Simulation summary

| Crystal | Symmetry | System | Method | Remark | Theoretical E_g [eV] | expt. |
|---|---|---|---|---|---|---|
| NbNaK2O4 | I-4, tetragonal | - | HSE06 hybrid DFT | - | 5.51 | - |
| Cd3MgS2TeSe | Cm, monoclinic | - | r2SCAN meta-GGA | - | 1.55 | - |
| BiLiKRb | P21/m, monoclinic | - | r2SCAN meta-GGA | - | 0.82 | - |
| IrBaCsH6 | F-43m, cubic | - | DFT-LDA | - | 2.66 | - |
| Ba4SbTe2Cl | I4/mmm, tetragonal | - | DD-r2SCANH | - | 1.66 | - |
| fluorite-type SiO2 | - | - | DFT-LDA | - | 1.84 | SiO2 (phase not stated): band gap = 9.0 eV (indirect) |
| TlHF2 | R-3m, rhombohedral | -1% uniaxial strain along [0001] | vdW-DF3-opt2 | - | 3.47 | - |
| Li5NI2 | Immm, orthorhombic | - | WC | - | 2.37 | - |
| VTl3O4 | Imm2, orthorhombic | +1.5% uniaxial strain along [100] | evGW@r2SCAN | doubtful: the step to a band edge, which was taken from another method's bands, may not hold here | 3.89 | - |
| InCdTlI3Br3 | P1, triclinic | - | DFT-LDA | doubtful: it relaxed to a cell whose proportions differ from the given one's by over 8% | 1.53 | - |
| GaMn2Ti | Fm-3m, cubic | on the lattice of WMn2Ga | r2SCAN+rVV10 | doubtful | 0.00 | - |
| pyrite-type GeN2 | Pa-3, cubic | +1% biaxial strain in the (001) plane | DFT (PBEsol) | - | 2.15 | - |
| ordered SnS1.75Se0.25 | R3m, rhombohedral | at 3 GPa | r2SCAN meta-GGA | - | 1.21 | - |
| In2S3 | C2/m, monoclinic | - | HSE06 hybrid DFT | - | 1.80 | In2S3 (β, I41/amd): band gap = 2.1 eV (indirect) |
| Zn5Se3STe | Cm | +2% biaxial strain in the (001) plane, other dimensions held | r2SCAN0 | - | 2.85 | - |
| Zn3Hg2S2Te3 | Imm2, orthorhombic | -1% uniaxial strain along [100] | HSE06 hybrid DFT | - | 0.64 | - |
| ordered Ga0.4Al0.6P | I-4m2, tetragonal | - | M06 | - | 3.01 | - |
| Pt5PdAg2 | Amm2, orthorhombic | - | WC | - | 0.00 | - |
| Zn3Rh2La | P6/mmm, hexagonal | +2% uniaxial strain along [1-100], other dimensions held | HSE06 hybrid DFT | - | 0.00 | - |
| Bi2LaO4Br | P4/mmm, tetragonal | -1.6% uniaxial strain along [100] | r2SCAN+D3(BJ)-ATM | - | 1.57 | - |
| AlRb3H6 | Fm-3m, cubic | - | r2SCAN meta-GGA | - | 3.30 | - |
| ordered AlAs0.625Sb0.375 | R3m, rhombohedral | - | HSE06 hybrid DFT | - | 1.23 | - |
| ZnPtNiMg | F-43m, cubic | - | HSE06 hybrid DFT | - | 0.00 | - |
| BeMg4Se2Te3 | Imm2, orthorhombic | - | HSE06 hybrid DFT | - | 2.80 | - |
| Sr2Sb2O2S3 | C2/m | - | HSE06 hybrid DFT | - | 1.64 | Sr2Sb2O2S3 (P21/c): band gap = 2.44 eV (powder, diffuse reflectance) |
| Ag2Ga2TeSe3 | C2 | - | evGW0@r2SCAN | - | 1.32 | - |
| Al2Au2Se3S | Pm, monoclinic | - | DSH | - | 3.02 | - |
| ordered AlP0.6As0.4 | R3m, rhombohedral | +2.4% biaxial strain in the (0001) plane | DFT-LDA | - | 1.27 | - |
| Zn4As2IBr | I-4, tetragonal | +1.6% biaxial strain in the (100) plane | DD-r2SCANH | - | 2.49 | - |
| Li2HgSiS2Se2 | C2 | - | MN15-L | - | 2.12 | - |
| zinc-blende BeS | - | - | GW (G0W0 from PBE) | - | 4.44 | band gap = 5.5 eV |
| Cu3Au-type Mn3Ge | - | +1% biaxial strain in the (001) plane | r2SCAN meta-GGA | - | 0.00 | unstrained Mn3Ge (phase not stated): band gap = 0 eV (a metal, no gap) |